Calculated properties

PBEsol predicts that CaKF$_3$ in Pm$\bar{3}$m, No. 221 (remark: without LO-TO splitting) has a top optical phonon of 429 cm-1.
PET-MAD-S 1.6 (machine-learned potential) predicts that Ga$_2$Li in Fm$\bar{3}$m, No. 225 (remark: without LO-TO splitting) has a top optical phonon of 432 cm-1.
SCC-DFTB (tight binding) predicts that hcp Ag (uniaxial strain ε = +3% along [1$\bar{1}$00]) (remark: without LO-TO splitting) has a top optical phonon of 104 cm-1.
PET-OMAD-S (machine-learned potential) predicts that rock-salt RbI in Fm$\bar{3}$m, No. 225 (external pressure of 1 GPa) (remark: without LO-TO splitting) has a top optical phonon of 85 cm-1. Experimentally, RbI (Fm-3m) has a highest zone-centre phonon of 76 cm⁻¹ (film, far-infrared transmission).
PBEsol predicts that rock-salt CaTe in Fm$\bar{3}$m, No. 225 (external pressure of 4 GPa) (remark: without LO-TO splitting) has a top optical phonon of 192 cm-1.
PBEsol predicts that GaAlP$_2$ in P$\bar{4}$m2, No. 115 (remark: without LO-TO splitting) has a top optical phonon of 434 cm-1.
PET-MAD-S 1.6 (machine-learned potential) gives AlB2-type ScB$_2$ in P6/mmm, No. 191 (remark: without LO-TO splitting) a top optical phonon of 706 cm-1.
PBEsol gives CsCl-type AlRu (under biaxial strain of +0.8% in the (001) plane) (remark: without LO-TO splitting) a top optical phonon of 317 cm-1.
PET-OMAD-S (machine-learned potential) predicts that AlGaInSb$_3$ in Imm2, No. 44 (remark: without LO-TO splitting) has a top optical phonon of 313 cm-1.
PBE gives B1 TaC (remark: without LO-TO splitting) a top optical phonon of 539 cm-1.
PET-OMAD-S (machine-learned potential) gives Ga$_2$Y in P6/mmm, No. 191 (remark: without LO-TO splitting) a top optical phonon of 275 cm-1.
MACE-MPA-0 (machine-learned potential) predicts that NbTaC in P3m1, No. 156 (remark: without LO-TO splitting) has a top optical phonon of 560 cm-1.
r2SCAN gives rock-salt HfN (remark: without LO-TO splitting) a top optical phonon of 493 cm-1.
PBEsol predicts that MoWTaN$_3$ in P3m1, No. 156 (remark: without LO-TO splitting) has a top optical phonon of 533 cm-1.
PBEsol predicts that fluorite CaF$_2$ (external pressure of 2 GPa) (remark: without LO-TO splitting) has a top optical phonon of 331 cm-1. Experiment gives CaF2 (fluorite, Fm-3m) at ambient pressure a highest zone-centre phonon of 323 cm⁻¹ (single crystal, 300 K, Raman spectroscopy).
PBEsol gives zinc-blende BeS in F$\bar{4}$3m, No. 216 (remark: without LO-TO splitting) a top optical phonon of 576 cm-1.
PBEsol predicts that ZnCdS$_2$ in P3m1, No. 156 (remark: without LO-TO splitting) has a top optical phonon of 325 cm-1.
PET-OMAD-S (machine-learned potential) predicts that AlB2-type TaB2 in P6/mmm (remark: without LO-TO splitting) has a top optical phonon of 777 cm-1.
PBE predicts that TiSiC2 in P-4m2 (remark: without LO-TO splitting) has a top optical phonon of 752 cm-1.
r2SCAN gives hexagonal close-packed Y (under biaxial strain of +1.5% in the (0001) plane, other dimensions fixed) (remark: without LO-TO splitting) a top optical phonon of 157 cm-1.
r2SCAN gives MoTaN$_2$ in P$\bar{6}$m2, No. 187 (remark: without LO-TO splitting) a top optical phonon of 586 cm-1.
PBEsol gives Li2AuSn in F-43m (remark: without LO-TO splitting) a top optical phonon of 345 cm-1.
r2SCAN gives NaCl-type ScS (external pressure of 2 GPa) (remark: without LO-TO splitting) a top optical phonon of 328 cm-1.
PBEsol gives MgGeN$_2$ in R3m, No. 160 (remark: without LO-TO splitting) a top optical phonon of 825 cm-1.
PET-OMAD-S (machine-learned potential) gives KH in Fm-3m (remark: without LO-TO splitting) a top optical phonon of 442 cm-1.
PBEsol predicts that C15 Rh$_2$Y (remark: without LO-TO splitting) has a top optical phonon of 273 cm-1.
PBEsol gives zinc-blende ZnSe (under biaxial strain of +2% in the (111) plane) (remark: without LO-TO splitting) a top optical phonon of 205 cm-1. In the lab, unstrained ZnSe (zincblende, F-43m) shows a highest zone-centre phonon of 207 cm⁻¹ (Raman scattering).
PBE gives Cd$_2$LiP$_2$ in I4/mmm, No. 139 (remark: without LO-TO splitting) a top optical phonon of 226 cm-1.
PBEsol gives 6H-SiC (under biaxial strain of +1.6% in the (11$\bar{2}$0) plane) (remark: without LO-TO splitting) a top optical phonon of 897 cm-1. In the lab, unstrained SiC (3C (zinc blende), F-43m) shows a highest zone-centre phonon of 797.5 cm⁻¹ (292 K, FTIR reflectance).
PBEsol gives delafossite CuGaO2 in R-3m (at 5 GPa) (remark: without LO-TO splitting) a top optical phonon of 730 cm-1. When CuGaO2 (rhombohedral delafossite, R-3m) at ambient pressure is measured, the highest zone-centre phonon is 729 cm⁻¹ (Raman spectroscopy).
PET-OMAD-S (machine-learned potential) predicts that PdBiSe in P213 (remark: without LO-TO splitting) has a top optical phonon of 179 cm-1.
PBEsol gives NbRu2Al in P4/mmm (remark: without LO-TO splitting) a top optical phonon of 330 cm-1.